Compound, Space group, Theory, Result, expt.
IrB, F-43m, DFT-HSE06, calculated E_g (direct) 0.44 eV, -
Rb2CdGeTe4, I-42m, DFT-HSE06, calculated E_g (direct) 1.72 eV; density 4.89 g/cc; ΔE vs. competing phases -1 meV per atom, -
PtSnSe, Pbca, DFT-HSE06, calculated E_g (direct) 0.61 eV, -
CuAuAs2Te2, P2_1/c, DFT-HSE06, calculated E_g (direct) 0.86 eV, -
α-Bi2O2(SeO3), -, DFT-HSE06, calculated E_g (direct) 4.06 eV; calculated E_g (with SOC) 3.70 eV, -
Sn5SeS4, Cmc2_1, DFT-HSE06, calculated E_g (direct) 1.75 eV, "SnS0.8Se0.2 (alloy, orthorhombic, Pnma): smallest direct gap = 1.2 eV (film, UV-Vis transmission)"
RbCuTeS3, P2_1/c, r2SCAN+rVV10, calculated E_g (direct) 1.17 eV, band gap = 1.95 eV
spinel MgSc2S4, -, DFT-HSE06, calculated E_g (direct) 2.63 eV, "band gap = 3.0 eV (powder, 300 K, optical)"
BeZnSi2P4, I-4, DFT-HSE06, calculated E_g (direct) 1.97 eV, -
LiCa3Mg5P5S, P3m1, DFT-HSE06, calculated E_g (direct) 1.91 eV; density 2.29 g/cc; ΔE vs. competing phases 14 meV per atom, -
ScGe2SbTe6, R3, DFT-HSE06, calculated E_g (direct) 1.61 eV, -
YbBe8As2P4, Immm, DFT-r2SCAN, calculated E_g (direct) 0.12 eV, -